Simulation summary

Formula  Space group  Theory  Result  experiment
orthorhombic V2TiCrSr4O12  No. 65  HSE06, on the structure from r2SCAN+U  ε∞ 5.86  -
orthorhombic SnMg2GeN4  No. 31  r²SCAN  ε∞ 5.12; frequency of the lowest Γ-point optical mode 108 cm⁻¹; frequency of the highest optical mode at the Γ point (LO–TO splitting included) 773 cm⁻¹  -
ZnSiO3  Pnma  PBE0  ε∞ 3.65; frequency of the lowest Γ-point optical mode 143 cm⁻¹; frequency of the highest optical mode at the Γ point (LO–TO splitting included) 912 cm⁻¹; mean infrared-active phonon frequency 215 cm⁻¹  -
orthorhombic Zn5Ba2O7  No. 36  r²SCAN  ε∞ 4.22; frequency of the lowest Γ-point optical mode 25 cm⁻¹; frequency of the highest optical mode at the Γ point (LO–TO splitting included) 697 cm⁻¹; mean infrared-active phonon frequency 167 cm⁻¹  -
KInW2O8  P-3m1  r²SCAN  ε∞ 2.82; frequency of the lowest Γ-point optical mode 42 cm⁻¹; frequency of the highest optical mode at the Γ point (LO–TO splitting included) 1018 cm⁻¹  -
triclinic NbTi3Zr2CsO13  No. 2  r2SCANh  ε∞ 3.32; frequency of the lowest Γ-point optical mode 20 cm⁻¹; frequency of the highest optical mode at the Γ point (LO–TO splitting included) 980 cm⁻¹  -
monoclinic HfGaBeN3  No. 9  r²SCAN  ε∞ 5.87; frequency of the lowest Γ-point optical mode 120 cm⁻¹; frequency of the highest optical mode at the Γ point (LO–TO splitting included) 833 cm⁻¹; mean infrared-active phonon frequency 444 cm⁻¹  -
orthorhombic Ta3CaON5  No. 63  HSE06  ε∞ 7.96; frequency of the lowest Γ-point optical mode -86 cm⁻¹; frequency of the highest optical mode at the Γ point (LO–TO splitting included) 891 cm⁻¹  -
monoclinic NbTiNdO6  No. 14  r2SCANh  ε∞ 4.67; frequency of the lowest Γ-point optical mode 69 cm⁻¹; frequency of the highest optical mode at the Γ point (LO–TO splitting included) 880 cm⁻¹  -
orthorhombic SnAlF5  No. 19  r²SCAN  ε∞ 2.56; frequency of the lowest Γ-point optical mode 31 cm⁻¹; frequency of the highest optical mode at the Γ point (LO–TO splitting included) 724 cm⁻¹  -
orthorhombic tellurium(IV) oxide (TeO2)  No. 43  HSE06  ε∞ 4.10; frequency of the lowest Γ-point optical mode 68 cm⁻¹; frequency of the highest optical mode at the Γ point (LO–TO splitting included) 806 cm⁻¹  TeO2 (alpha, tetragonal paratellurite, P41212): electronic permittivity 5.38 (single crystal, along c, 300 K, FT-IR reflectance)
orthorhombic boron fluoride oxide (BOF)  No. 61  r²SCAN  ε∞ 2.17; frequency of the lowest Γ-point optical mode 25 cm⁻¹; frequency of the highest optical mode at the Γ point (LO–TO splitting included) 1415 cm⁻¹  -
cubic W2Gd3P3N12  No. 230  PBEsol+U, on the structure from r2SCAN  ε∞ 10.64  -
monoclinic Ir2AgS4  No. 12  HSE06  ε∞ 11.57; frequency of the lowest Γ-point optical mode 35 cm⁻¹; frequency of the highest optical mode at the Γ point (LO–TO splitting included) 431 cm⁻¹  -
monoclinic TiCuLi2O4  No. 12  HSE06, on the structure from r2SCAN+U  ε∞ 4.16  -
orthorhombic HfLu6O11  No. 36  PBE0  ε∞ 3.33; frequency of the lowest Γ-point optical mode 22 cm⁻¹; frequency of the highest optical mode at the Γ point (LO–TO splitting included) 710 cm⁻¹  -
orthorhombic Ba2CdB2O6  No. 68  r2SCAN0  ε∞ 2.75; frequency of the lowest Γ-point optical mode 26 cm⁻¹; frequency of the highest optical mode at the Γ point (LO–TO splitting included) 1428 cm⁻¹  -
NaLi5Zn3Se3S3  P31m  r²SCAN  ε∞ 4.92; frequency of the lowest Γ-point optical mode 93 cm⁻¹; frequency of the highest optical mode at the Γ point (LO–TO splitting included) 433 cm⁻¹; mean infrared-active phonon frequency 177 cm⁻¹  -
monoclinic BiAsO3  No. 4  r²SCAN  ε∞ 4.91  -
α-Al2O3  R-3c  r²SCAN  ε∞ 3.06; frequency of the lowest Γ-point optical mode 306 cm⁻¹; frequency of the highest optical mode at the Γ point (LO–TO splitting included) 906 cm⁻¹  electronic permittivity 3.1 (single crystal, 300 K)
monoclinic Ta3Y2SmO12  No. 13  r²SCAN  ε∞ 4.31; frequency of the lowest Γ-point optical mode 52 cm⁻¹; frequency of the highest optical mode at the Γ point (LO–TO splitting included) 832 cm⁻¹; wavenumber of the lowest infrared-active vibration 154 cm⁻¹; static birefringence 1.04  -
rhombohedral PaNdO4  No. 166  r2SCANh  ε∞ 4.66; frequency of the lowest Γ-point optical mode 109 cm⁻¹; frequency of the highest optical mode at the Γ point (LO–TO splitting included) 655 cm⁻¹  -
monoclinic Sn2CsI5  No. 12  r²SCAN  ε∞ 7.36  -
monoclinic SnTi3O8  No. 10  B3LYP  ε∞ 4.65; frequency of the lowest Γ-point optical mode -72 cm⁻¹; frequency of the highest optical mode at the Γ point (LO–TO splitting included) 780 cm⁻¹  -
orthorhombic GaLaN2  No. 19  r²SCAN  ε∞ 7.58; frequency of the lowest Γ-point optical mode 45 cm⁻¹; frequency of the highest optical mode at the Γ point (LO–TO splitting included) 655 cm⁻¹; mean infrared-active phonon frequency 202 cm⁻¹  -
rhombohedral perovskite mercury titanate  No. 161  r²SCAN  ε∞ 6.97; frequency of the lowest Γ-point optical mode 65 cm⁻¹; frequency of the highest optical mode at the Γ point (LO–TO splitting included) 769 cm⁻¹  -
rhombohedral Al3NaO6H2  No. 166  r²SCAN  ε∞ 2.84; frequency of the lowest Γ-point optical mode 61 cm⁻¹; frequency of the highest optical mode at the Γ point (LO–TO splitting included) 1967 cm⁻¹; mean infrared-active phonon frequency 283 cm⁻¹  -
tetragonal MoBa2O5  No. 99  r²SCAN  ε∞ 3.75; frequency of the lowest Γ-point optical mode 59 cm⁻¹; frequency of the highest optical mode at the Γ point (LO–TO splitting included) 864 cm⁻¹; mean infrared-active phonon frequency 124 cm⁻¹  -
monoclinic RuTiYO6  No. 12  HSE06, on the structure from r2SCAN  ε∞ 5.39  -
monoclinic bismuth magnesium titanate (Bi2MgTiO6)  No. 14  HSE06  ε∞ 6.03; frequency of the lowest Γ-point optical mode -59 cm⁻¹; frequency of the highest optical mode at the Γ point (LO–TO splitting included) 677 cm⁻¹  -
orthorhombic Al16ScN17  No. 36  r²SCAN  ε∞ 4.35; frequency of the lowest Γ-point optical mode 75 cm⁻¹; frequency of the highest optical mode at the Γ point (LO–TO splitting included) 918 cm⁻¹  -
rhombohedral Sn2LiNaBr3Cl3  No. 146  r²SCAN  ε∞ 3.79  -